Crystal  Symmetry  System  Functional  Result  measured
NiAs-type AlAs  P6₃/mmc, #194  under biaxial strain of -2% in the (0001) plane  r2SCAN  lattice constant a 3.686 Å; lattice constant c 5.997 Å; density 4.796 g/cm³; mean distance to the nearest neighbour 2.603 Å; shortest distance from As to its first shell of neighbours 2.603 Å; longest distance from As to its first shell of neighbours 2.603 Å  unstrained AlAs (sphalerite, F-43m): density 3.732 g/cm³ (293 K, X-ray density)
Fe3CoPdMn  P3m1  at 5 GPa  r2SCAN  lattice constant a 4.096 Å; lattice constant c 5.109 Å; density 8.677 g/cm³; mean distance to the nearest neighbour 2.451 Å; shortest distance from Mn to its first shell of neighbours 2.516 Å; longest distance from Mn to its first shell of neighbours 3.023 Å  -
K₂HfHF₅  Amm2, #38  pressure: 8 GPa  HSE06  lattice constant a 3.267 Å; lattice constant b 10.68 Å; lattice constant c 6.253 Å; density 5.371 g/cm³; mean distance to the nearest neighbour 2.169 Å; shortest distance from F to its first shell of neighbours 2.051 Å  -
Ta₂GaSe₂  R3̄m, #166  under biaxial strain of +1.5% in the (0001) plane  r²SCAN+D3(BJ)  lattice constant a 3.311 Å; lattice constant c 31.24 Å; density 9.905 g/cm³; mean distance to the nearest neighbour 2.590 Å; shortest distance from Se to its first shell of neighbours 2.547 Å; longest distance from Se to its first shell of neighbours 2.547 Å  -
Hf₂VIn  P4/mmm, #123  under biaxial strain of +0.5% in the (001) plane  r2SCAN  lattice constant a 3.405 Å; lattice constant c 6.793 Å; density 11.02 g/cm³; mean distance to the nearest neighbour 2.896 Å; shortest distance from Hf to its first shell of neighbours 2.841 Å; longest distance from Hf to its first shell of neighbours 3.405 Å  -
Co2B  I4/mcm  +1% uniaxial strain along [110]  PBEsol  lattice constant a 4.918 Å; lattice constant c 4.169 Å; density 8.479 g/cm³; mean distance to the nearest neighbour 2.101 Å; shortest distance from Co to its first shell of neighbours 2.102 Å; longest distance from Co to its first shell of neighbours 2.650 Å  unstrained Co2B (I4/mcm): density 8100 kg/m³; unstrained Co2B (tetragonal, I4/mcm): a = 5.015, c = 4.22 Å
blue gold (AuIn₂)  -  under uniaxial strain of -1.5% in the [111] direction  r2SCAN  lattice constant a 6.567 Å; density 10.01 g/cm³; mean distance to the nearest neighbour 2.827 Å; shortest distance from In to its first shell of neighbours 2.827 Å; longest distance from In to its first shell of neighbours 2.849 Å; mean transverse strain 0.544 %  unstrained AuIn2 (CaF2 type, Fm-3m): a = 6.51 Å; unstrained AuIn2 (Fm-3m): density 10.3 g/cm³
CuC₂N₃  Pnma, #62  under biaxial strain of +1% in the (001) plane  r2SCAN  lattice constant a 15.51 Å; lattice constant b 3.513 Å; lattice constant c 6.026 Å; density 2.621 g/cm³; mean distance to the nearest neighbour 1.296 Å; shortest distance from Cu to its first shell of neighbours 1.807 Å  -
Ti₂Nb₃MoC₄  P3m1, #156  -  PBEsol  lattice constant a 3.074 Å; lattice constant c 15.19 Å; density 6.924 g/cm³; mean distance to the nearest neighbour 2.125 Å  -
HfZr₂S₃Se₃  R3, #146  -  r²SCAN+D3(BJ)  lattice constant a 6.429 Å; lattice constant c 18.06 Å; density 5.350 g/cm³; mean distance to the nearest neighbour 2.583 Å; shortest distance from Se to its first shell of neighbours 2.666 Å; longest distance from Se to its first shell of neighbours 2.691 Å  -
chalcopyrite CuInS2  I-42d  at 3 GPa  HSE06  lattice constant a 5.463 Å; lattice constant c 11.05 Å; density 4.885 g/cm³; mean distance to the nearest neighbour 2.339 Å; shortest distance from S to its first shell of neighbours 2.302 Å; longest distance from S to its first shell of neighbours 2.452 Å  CuInS2 (chalcopyrite, I-42d) at ambient pressure: a = 5.51 Å, density 4.75 g/cm³
Rb₂HfClBr₅  I4mm, #107  -  HSE06  lattice constant a 7.672 Å; lattice constant c 10.71 Å; density 4.132 g/cm³; mean distance to the nearest neighbour 2.834 Å  -
Ca₂BiInS₅  Cmc2₁, #36  pressure: 2 GPa  HSE06  lattice constant a 3.928 Å; lattice constant b 17.18 Å; lattice constant c 12.10 Å; density 4.589 g/cm³; mean distance to the nearest neighbour 2.613 Å; shortest distance from S to its first shell of neighbours 2.382 Å  -
Cs₂K₂ZnBi₂  R3̄m, #166  -  PBEsol  lattice constant a 6.312 Å; lattice constant c 28.87 Å; density 4.138 g/cm³; mean distance to the nearest neighbour 3.186 Å  -
Pb₂Cd₂SnSe₅  P1̄, #2  -  PBEsol  lattice constant a 4.174 Å; lattice constant b 7.203 Å; lattice constant c 9.299 Å; density 7.501 g/cm³; mean distance to the nearest neighbour 2.880 Å  -
Pd2AuAgSn4  P-3m1  +1.5% uniaxial strain along [0001]  r2SCAN  lattice constant a 4.161 Å; lattice constant c 11.48 Å; density 9.572 g/cm³; mean distance to the nearest neighbour 2.768 Å; shortest distance from Sn to its first shell of neighbours 2.729 Å; longest distance from Sn to its first shell of neighbours 2.872 Å  -
Sn3Si3C4Ge2  Cm  +1.6% biaxial strain in the (001) plane  r2SCAN  lattice constant a 6.288 Å; lattice constant b 10.87 Å; lattice constant c 6.286 Å; density 5.177 g/cm³; mean distance to the nearest neighbour 2.071 Å; shortest distance from C to its first shell of neighbours 1.842 Å  -
C5FeO5  C2/c  -  HSE06+D3  lattice constant a 11.73 Å; lattice constant b 6.744 Å; lattice constant c 9.307 Å; density 1.859 g/cm³; mean distance to the nearest neighbour 1.202 Å; β of the conventional cell 108.1 °  a = 11.71, b = 6.8, c = 9.28 Å (X-ray diffraction, on the paper's own axes)
Na4MgSi2Se6  C2  -3% uniaxial strain along [100]  HSE06  lattice constant a 7.429 Å; lattice constant b 11.93 Å; lattice constant c 7.114 Å; density 3.546 g/cm³; mean distance to the nearest neighbour 2.516 Å; shortest distance from Si to its first shell of neighbours 2.264 Å  unstrained Na4MgSi2Se6 (monoclinic, C2): density 3.506 g/cm³ (from X-ray cell)
C2H6Br2SSe  P21/c  at 1 GPa  r²SCAN+D3(BJ)  lattice constant a 6.436 Å; lattice constant b 6.842 Å; lattice constant c 15.55 Å; density 2.984 g/cm³; mean distance to the nearest neighbour 1.495 Å; shortest distance from C to its first shell of neighbours 1.084 Å  C2H6Br2SSe (P21/c): a = 6.518, b = 6.895, c = 16.17 Å (single crystal, 100 K, single-crystal X-ray diffraction, on the paper's own axes)
epsilon-Fe  -  -  r2SCAN  lattice constant a 2.434 Å; lattice constant c 3.845 Å; density 9.405 g/cm³; mean distance to the nearest neighbour 2.381 Å; shortest distance from Fe to its first shell of neighbours 2.381 Å; longest distance from Fe to its first shell of neighbours 2.434 Å  Fe (cubic): density 7.86 g/cm³ (293 K)
BaSn₃O₄  P6̄2c, #190  -  r2SCAN  lattice constant a 7.699 Å; lattice constant c 6.073 Å; density 5.938 g/cm³; mean distance to the nearest neighbour 2.181 Å  -
HSbS2  C2/m  -  r²SCAN+D3(BJ)  lattice constant a 14.55 Å; lattice constant b 3.891 Å; lattice constant c 5.928 Å; density 3.720 g/cm³; mean distance to the nearest neighbour 1.887 Å; β of the conventional cell 95.96 °  -
NiCu  P3m1, #156  pressure: 4 GPa  PBEsol  lattice constant a 2.460 Å; lattice constant c 8.102 Å; density 9.561 g/cm³; mean distance to the nearest neighbour 2.444 Å; shortest distance from Ni to its first shell of neighbours 2.427 Å; longest distance from Ni to its first shell of neighbours 2.479 Å  -
C₅H₆N₂O₄  P1̄, #2  -  HSE06+D3  lattice constant a 3.658 Å; lattice constant b 9.775 Å; lattice constant c 10.18 Å; density 1.627 g/cm³; mean distance to the nearest neighbour 1.105 Å; shortest distance from C to its first shell of neighbours 1.074 Å  -
D019 V₃Sn  -  under biaxial strain of -1.5% in the (0001) plane  r2SCAN  lattice constant a 5.535 Å; lattice constant c 4.555 Å; density 7.462 g/cm³; mean distance to the nearest neighbour 2.575 Å; shortest distance from Sn to its first shell of neighbours 2.771 Å; longest distance from Sn to its first shell of neighbours 2.870 Å  unstrained V3Sn (P63/mmc): a = 5.694, c = 4.555 Å (diffraction)
Sn₄SbAs₂  Fmm2, #42  -  PBEsol  lattice constant a 8.207 Å; lattice constant b 8.242 Å; lattice constant c 12.22 Å; density 5.999 g/cm³; mean distance to the nearest neighbour 2.736 Å  -
Ru₃PtAl₄  Pmmm, #47  -  r2SCAN  lattice constant a 3.038 Å; lattice constant b 4.199 Å; lattice constant c 8.421 Å; density 9.369 g/cm³; mean distance to the nearest neighbour 2.559 Å  -
Cu₂ZnO₄  I4₁/a, #88  -  r2SCAN  lattice constant a 5.348 Å; lattice constant c 9.499 Å; density 6.270 g/cm³; mean distance to the nearest neighbour 1.872 Å; shortest distance from Cu to another atom 1.828 Å  -
BeCd5Te6  P3m1  -1.2% biaxial strain in the (11-20) plane  r2SCAN  lattice constant a 4.494 Å; lattice constant c 22.25 Å; density 5.633 g/cm³; mean distance to the nearest neighbour 2.726 Å; shortest distance from Cd to its first shell of neighbours 2.800 Å; longest distance from Cd to its first shell of neighbours 2.817 Å  -
Y2NiAl4Ge2  I4/mmm  -2.4% biaxial strain in the (110) plane  r2SCAN  lattice constant a 4.104 Å; lattice constant c 18.84 Å; density 5.127 g/cm³; mean distance to the nearest neighbour 2.582 Å; shortest distance from Al to its first shell of neighbours 2.416 Å; longest distance from Al to its first shell of neighbours 3.035 Å  unstrained Y2NiAl4Ge2 (I4/mmm): a = 4.137 Å (polycrystal, powder XRD)
VAg₅  P2/m, #10  pressure: 3 GPa  r2SCAN  lattice constant a 4.120 Å; lattice constant b 4.029 Å; lattice constant c 6.394 Å; density 9.755 g/cm³; mean distance to the nearest neighbour 2.843 Å; shortest distance from V to its first shell of neighbours 2.846 Å  -